DFT results

compound & symmetry & system & theory & remark & result & observed \\
\hline
Pt$_{3}$TiTeSe$_{7}$ & Cm & +1.6% biaxial (001) strain at constant perpendicular cell length & r2SCAN+D3(BJ) & - & density of states within about 0.4 eV of the Fermi level 0.174 states/eV per atom; energy relative to the unstrained cell 3.163 meV/atom; mean in-plane stress, positive in tension 1.461 GPa & - \\
MgCrBr$_{6}$ & R$\bar{3}$ & - & OFR2 & - & density of states within about 0.2 eV of the Fermi level 0.556 states/eV per atom; spin polarisation near the Fermi level 82.56 %; largest spin moment on one atom 2.620 μB & - \\
ZrTiO$_{4}$ & Pmmm & +2.4% strain along [010], no Poisson relaxation & rSCAN & - & electron effective mass 0.96 m_e & - \\
β-BeO & - & - & TPSS & - & computed band gap 7.34 eV & BeO (P63mc): band gap 10.6 eV \\
WCo7 & Fm-3m & +2% biaxial strain in the (001) plane & GGA-PBEsol & - & magnetic moment 0.96 μB/atom & - \\
BaCdZn$_{2}$ & R3m & - & PET-MAD-S 1.6 (machine-learned potential) & - & bulk modulus 39 GPa & - \\
CoCu3C6N6 & P-31m & - & r2SCAN meta-GGA & - & computed smallest direct gap 2.770 eV & - \\
tetragonal AlGaSe$_4$Sr & P4/nbm & - & HSE06 hybrid DFT & - & computed band gap 2.78 eV & - \\
Pb$_{2}$S$_{3}$ & C2/c & - & GGA-PBEsol & - & density 6.920 g/cm³; mean distance to the nearest neighbour 2.500 Å; lattice constant a 9.235 Å; lattice constant b 6.721 Å; lattice constant c 8.361 Å; β of the conventional cell 109.2 ° & - \\
Al8AsPS4 & Amm2 & - & r2SCAN meta-GGA & - & formation energy -0.44 eV/atom & - \\
Zr2CrMnFe2 & Cmcm & - & r2SCAN meta-GGA & doubtful & magnetic moment 0.61 μB/atom & - \\
CoNi3 & P4/nmm & - & GGA-PBEsol & - & magnetic moment 0.87 μB/atom & CoNi3 (alloy, Fm-3m): saturation moment per atom 0.9625 μB (magnetic induction) \\
SnZr$_{3}$S$_{4}$Se$_{4}$ & P3m1 & - & GFN1-xTB (tight binding) & doubtful: it relaxed to a cell whose proportions differ from the given one's by over 8%; without LO-TO splitting & highest zone-center phonon 317 cm-1 & - \\
Ba2Fe13O22 & Cmce & - & AM05 & - & magnetic moment 1.31 μB/atom & - \\
Au$_{5}$Cd & P$\bar{6}$2m & - & r2SCAN meta-GGA & - & volume 17.9 Å³/atom & - \\
HgZn$_{4}$Te$_{5}$ & R3m & - & r2SCAN meta-GGA & - & hole mass (harmonic mean over directions) 0.236 m_e & - \\
BeZnTe$_{2}$ & I$\bar{4}$2d & - & MACE-MPA-0 (machine-learned potential) & - & volume 26.2 Å³/atom & - \\
calcite-type FeBO3 & R-3c & +1% uniaxial strain along [0001] & SevenNet-0 (machine-learned potential) & - & energy relative to the unstrained cell 0.427 meV/atom; uniaxial stress, positive in tension 1.478 GPa & - \\
HfNiGa & P$\bar{6}$2m & (0001)-plane biaxial strain: -1.5% & rev-vdW-DF2 & - & density of states within about 0.2 eV of the Fermi level 0.420 states/eV per atom & - \\
Hf5Zn2Al & I4/mmm & on the lattice of Ti5Zn2Al & GGA-PBEsol & - & bulk modulus 222 GPa & - \\
MgSc$_{2}$Fe & P4/mmm & - & HSE06 hybrid DFT & without LO-TO splitting & highest zone-center phonon 295 cm-1 & - \\
SnSbF$_{5}$ & P1 & - & r2SCAN+rVV10 & doubtful & electron effective mass 1.35 m_e & - \\
Bi$_{2}$O$_{2}$Se & I4/mmm & -0.75% [100] uniaxial strain & r2SCAN0 & - & volume 18.1 Å³/atom & unstrained Bi2O2Se (I4/mmm): volume 18.49 Å³/atom (diffraction) \\
Hf5AlRh4 & P4/mmm & - & r2SCAN meta-GGA & - & volume 17.4 Å³/atom & - \\
CdZnSeTe & R3m & - & SG4 & - & lowest optical phonon at the zone centre (negative if imaginary) 33.62 cm⁻¹ & - \\
TeO$_{3}$ & P$\bar{4}$2$_{1}$c & - & r2SCAN+D3(BJ) & - & computed band gap 0.68 eV & TeO3 (VF3-type rhombohedral (phase I, beta-TeO3), R-3c): band gap 3.25 eV (powder) \\
Ta$_{3}$Cr$_{3}$C$_{2}$N$_{4}$ & P3m1 & - & r2SCAN meta-GGA & - & density of states within about 0.4 eV of the Fermi level 0.363 states/eV per atom; spin polarisation near the Fermi level 26.65 %; largest spin moment on one atom 2.645 μB & - \\
Sc$_{3}$Co$_{2}$Al$_{4}$ & P$\bar{6}$ & spins antiparallel between neighbouring (0001) planes & DFT-LDA & doubtful: it includes the strain energy of another functional's geometry & energy relative to the ferromagnetic start 5.49 meV per Co atom & - \\
Cu$_{2}$GaAlS$_{4}$ & Ama2 & - & MACE-MPA-0 (machine-learned potential) & - & energy relative to the I-42m order 35.83 meV/atom & - \\
C$_{18}$H$_{8}$N$_{4}$O$_{2}$ & C2/m & at p = 2 GPa & r2SCAN+D3(BJ) & doubtful & electron effective mass 1.30 m_e & - \\
Sr$_{2}$TeI$_{2}$ & R$\bar{3}$m & - & SevenNet-0+D3(BJ) (machine-learned potential) & - & lowest optical phonon at the zone centre (negative if imaginary) 41.99 cm⁻¹ & - \\
Pt3Ni5 & R-3m & at 2.5 GPa & r2SCAN meta-GGA & - & magnetic moment 0.62 μB/atom & - \\